With OFR2, we obtain for ordered CsAuSe0.5S2.5 [C2] a calculated minimum direct energy gap of 1.975 eV.
With GGA-PBEsol, we obtain for ordered Zn1.5Cd0.5GaNO2 [P1] (uniaxially strained by -0.75% along [100]) a ΔE vs. the undeformed cell of 0.457 meV atom⁻¹ and a longitudinal stress in uniaxial tension (+) or compression (−) of -1.454 GPa.
Calculations on AgIn3Ni8 [R3m] with r2SCAN-L yield a near-Fermi-level density of states (DOS, window half-width ≈ 0.4 eV) of 1.086 states/eV per atom.
Calculations on As4BeCdSi2 [I-4] with r²SCAN yield a reciprocal of the direction-averaged inverse hole effective mass of 0.224 m₀, a G_VRH of 46.20 GPa, a Young's modulus (Voigt–Reuss–Hill average) of 115.1 GPa, a C11 of 119.2 GPa and a C12 of 51.43 GPa.
With HSE06+D3, we obtain for zirconium diselenide (ZrSe2) [R-3m] a C33 of 20.59 GPa, a C44 of 1.43 GPa and a Poisson's ratio (Voigt–Reuss–Hill average) of 0.277.
Measurements on unstrained Fe3Pt (ordered fcc, Pm-3m) find an ordered moment of 2.7 μB (for Fe). With optB88-vdW, we obtain for L12 Fe3Pt [Pm-3m] (uniaxially strained by +1.5% along [110]) an average band velocity magnitude at EF of 3.024 10⁵ m/s, a spin polarisation in the vicinity of the Fermi level of -56.71 % and a largest local spin magnetic moment μ_spin of 2.702 Bohr magnetons.
Calculations on BrCl2Rb [R-3m] (biaxially strained by +2% in the (0001) plane) with GGA-PBEsol (remark: doubtful) yield a reciprocal of the direction-averaged inverse hole effective mass of 1.900 m₀.
Calculations on Al3Fe2Mn [Cmmm] with GGA-PBEsol yield an a-axis lattice constant of 4.019 Å, a b of 12.15 Å, a unit-cell parameter c of 2.919 Å, a calculated density of 5.770 g/cm³, an average distance from each atom to its closest neighbor of 2.460 Å and a smallest first-neighbour distance of manganese of 2.484 Å.
With r²SCAN, we obtain for ordered Si0.5Ge0.5O2 [I-4] a formation energy of -2.40 eV per atom.
Calculations on CuGa4Ir3La2 [P-4m2] with optB88-vdW yield a near-Fermi-level density of states (DOS, window half-width ≈ 0.2 eV) of 0.716 states/eV per atom.
Calculations on HfNb3C3Si [R3m] with MACE-MPA-0 (machine-learned potential) yield a C44 of 110.6 GPa, a Poisson's ratio (Voigt–Reuss–Hill average) of 0.295, a polycrystalline P-wave velocity of 6.774 km/s, a shear sound speed (polycrystalline) of 3.650 km/s and a θD from elastic constants of 515.0 K.
With r²SCAN, we obtain for C2SiZr [P6_3mc] a calculated VBM–CBM gap of 1.00 eV.
Calculations on Cs2Rb2KCuP2 [R-3m] with MACE-MPA-0 (machine-learned potential) yield a C44 of 3.35 GPa, a Poisson's ratio (Voigt–Reuss–Hill average) of 0.355, a polycrystalline P-wave velocity of 2.416 km/s, a shear sound speed (polycrystalline) of 1.145 km/s and a θD from elastic constants of 117.4 K.
Calculations on MgAs4O8 [P-1] with HSE yield a calculated VBM–CBM gap of 2.61 eV.
Measurements on unstrained MgH2 (P42/mnm) find a volume of 10.27 Å³/atom (diffraction). Calculations on γ-magnesium hydride (uniaxially strained by -1.6% along [010]) with r²SCAN yield a V/N of 9.7 A^3/atom.
Calculations on InS2 [P-3m1] with GW (G0W0@PBE) yield a calculated VBM–CBM gap of 0.00 eV.
With DSH, we obtain for C4H12Br4FeP [F-43m] (biaxially strained by +1% in the (001) plane) a calculated VBM–CBM gap of 5.95 eV.
With HSE, we obtain for Ag2GeMgTe4 [C2] a calculated VBM–CBM gap of 1.17 eV.
With LDA, we obtain for FeTa [Pm-3m] (moments aligned ↑↑↓↓) a near-Fermi-level density of states (DOS, window half-width ≈ 0.4 eV) of 1.181 states/eV per atom and a largest local spin magnetic moment μ_spin of 0.764 Bohr magnetons.
Calculations on carbon dioxide (CO2) [Pbcn] (under 3 GPa) with HSE06+D3 yield a lowest optical phonon frequency at Γ (imaginary shown as negative) of -35.90 cm⁻¹.
Calculations on PbSnSeTe [P63mc] with r2SCAN+rVV10 yield a V/N of 38.0 A^3/atom.
Calculations on C2Hf2TiW3 [P3m1] (biaxially strained by +1.5% in the (0001) plane) with SCAN yield a near-Fermi-level density of states (DOS, window half-width ≈ 0.2 eV) of 0.913 states/eV per atom.
Calculations on GaInS3 [Cmc2_1] (under biaxial strain of +2.4% in the (010) plane, other dimensions fixed) with PBEsol+D3 yield an average electron effective mass of 0.19 m₀.
Calculations on GaGeTe3 [P-31m] with rev-vdW-DF2 yield a calculated VBM–CBM gap of 0.00 eV.